First-principles data

Crystal, Space group, System, Theory, Result, measured
4Hb-tantalum disulphide, -, -, PBE+D3(BJ), heat of formation -1.17 eV per atom, "TaS2 (phase not stated): formation enthalpy -354 kJ/mol, or -1.223 eV/atom (298.15 K)"
CuI, -, "sheet, -3% uniaxial strain in its plane, at right angles to a shortest lattice vector", GFN1-xTB (tight binding), computed Eg (direct) 5.198 eV, -
AgCuO, #67, -, PBE, volume per atom 15.8 Å³ per atom, -
Ni3Zn3Ge2, Pm, +0.5% biaxial strain in the (001) plane, LDA, electronic DOS in a window of about ±0.2 eV centered on the Fermi energy 0.395 states/eV per atom, -
GaSn₁₁, #8, (001) in-plane biaxial strain of -0.8%, MACE-MPA-0 (machine-learned potential), elastic strain energy 0.809 meV atom⁻¹; direction-averaged in-plane stress σip (positive for tension) -0.616 GPa, -
CoFePt₂Ni₄, #47, -, PBEsol, magnetic moment 1.04 μB/atom, -
InGaPAs, #156, "-2.4% (0001) biaxial strain, out-of-plane dimension fixed", PBEsol, mean distance to the closest neighbouring atom 2.433 Å; shortest As nearest-neighbour distance 2.423 Å; maximum first-shell As–neighbour separation r_max 2.530 Å, -
ZnS (zinc monosulfide), #136, -, PBEsol, volume per atom 20.3 Å³ per atom, ZnS (P63mc): volume 19.81 Å³/atom (diffraction)